First-principles data

crystal & space group & system & experiment & method & remark & result \\
\hline
ScTiMn2Ge2 & P-62m & - & - & DFT-r2SCAN & - & net magnetic moment 1.00 μB/atom \\
Pt$_2$Ni$_2$Mn$_4$B & P4/mmm & - & - & DFT-r2SCAN & - & largest atomic moment 3.86 μB; magnetisation 1.70 T; size of the spin polarisation at Fermi level 12 %; lead of parallel spins over the best other order 34 meV per magnetic atom \\
GaLaSr$_2$S$_5$ & Pnma & - & - & DFT-r2SCAN & - & formation energy -1.91 eV/atom \\
Al$_5$Au$_2$Mg$_3$ & C2 & - & - & DFT-r2SCAN & - & formation energy -0.30 eV/atom \\
Ag$_3$LaSb$_2$ & P4/nmm & - & - & r2SCAN+rVV10 & - & net magnetic moment 0.00 μB/atom \\
PtAu2MoO6 & P2/c & - & - & DFT-r2SCAN & - & theoretical band gap 0.95 eV \\
Cs$_3$BI$_6$ & P3 & - & - & diffusion Monte Carlo on cohesion (with LDA's fixed nodes) & - & cohesive energy by diffusion Monte Carlo 2.73 eV per atom \\
VCoY$_2$N$_4$ & P2$_1$/c & - & - & DFT-r2SCAN & - & largest atomic moment 1.90 μB; magnetisation 0.25 T; size of the spin polarisation at Fermi level 73 %; lead of parallel spins over the best other order 15 meV per magnetic atom \\
ZnGa2As2 & P3 & - & - & r2SCAN+rVV10 & - & net magnetic moment 0.00 μB/atom \\
Al$_2$FeGe & Pmma & - & - & DFT-r2SCAN & - & largest atomic moment 1.02 μB; magnetisation 0.00 T; size of the spin polarisation at Fermi level 0.00 % \\
Ir$_5$Ta$_3$Sc$_2$ & P-3m1 & - & - & DFT-r2SCAN & - & net magnetic moment 0.00 μB/atom \\
Mn4Ga3Ge & P4/mmm & - & - & DFT-r2SCAN & - & shear modulus 62 GPa; Young's modulus 152 GPa \\
ThNi2Ir3 & P6/mmm & compare: mixture & - & PBEsol against the same mixture relaxed again & - & energy in PBEsol above the mixture of its competing phases -25 meV per atom \\
Li2CdGe & F-43m & (110) surface & - & r2SCAN+D4 & - & surface energy 0.69 J/m2 \\
Fe$_{10}$ThGe$_2$ & Immm & - & - & DFT-r2SCAN & - & formation energy -0.11 eV/atom \\
PtSi$_2$P$_4$ & P-3 & - & - & r2SCAN+rVV10 & - & volume 18.5 Å³/atom \\
La3Ni2IrO9 & C2/c & - & - & r2SCAN+U & the magnetic order is undecided & largest atomic moment 1.66 μB; magnetisation 0.13 T; lead of parallel spins over the best other order -47 meV per magnetic atom \\
V$_7$LiAs$_8$ & C2/m & double counting: fixed, bands: pbesol, kelvin: 600 & - & PBEsol+DMFT at 600 K with a fixed double counting, paramagnetic & - & paramagnet's gap by DMFT 0.0 eV; paramagnet's largest lasting local moment along one axis by DMFT 1.49 μB; largest instantaneous local moment along one axis by DMFT 2.28 μB \\
NaHf$_2$O$_6$B & Pc & - & - & DFT-r2SCAN & - & net magnetic moment 0.00 μB/atom \\
Mn$_2$LiCsP$_2$ & P4/nmm & - & - & r2SCAN+rVV10 & - & bulk modulus 32 GPa \\
Fe7Ge & C2/m & (130) surface & - & r2SCAN+rVV10 & - & work function 3.97 eV \\
barium triselenide & P-42$_1$m & - & - & DFT-r2SCAN & - & shear modulus 20 GPa; Young's modulus 51 GPa \\
VIn$_2$Te$_4$ & P-3m1 & - & - & DFT-HSE06 & - & theoretical least direct gap 1.13 eV \\
Tl2SnS3 & Pnma & - & - & r2SCAN+rVV10 & - & shear modulus 9 GPa; Young's modulus 23 GPa \\
Be$_2$ZnSi$_3$N$_6$ & Cm & - & - & DD-RSH-CAM with spin-orbit coupling & - & theoretical band gap 6.71 eV \\
BaNaP & P6$_3$/mmc & - & BaNaP (P-62m): volume = 28.37 Å³/atom (diffraction) & DFT-r2SCAN & - & volume 28.6 Å³/atom \\
CdBaPF & P6$_3$mc & - & - & AFQMC on cohesion (against r2SCAN) & - & correction by AFQMC to the cohesive energy -0.08 eV per atom \\
palladium & Cmcm & spin polarisation off & Pd (cubic, Fm-3m): density = 12 g/cm³ (293 K); Pd (fcc, Fm-3m): cohesive energy = 376 kJ/mol & DFT-r2SCAN & - & density 11.74 g/cm³; cohesive energy 4.06 eV/atom; states at Fermi level 2.209 per eV per atom \\
Cd5InSb2As3 & Cc & (010) surface & - & r2SCAN+rVV10 & perhaps lowered by a distortion & surface energy 0.64 J/m2 \\
Ir$_2$NiCo & I-4m2 & (112) surface plane & - & DFT-r2SCAN & - & work function 5.27 eV \\
Ca4NiO5 & P-3m1 & - & - & r2SCAN+U & - & density 3.91 g/cm³; energy above competing phases 145 meV/atom \\
dirubidium tetraborate & P-1 & - & - & DFT-HSE06 & - & theoretical band gap 6.38 eV \\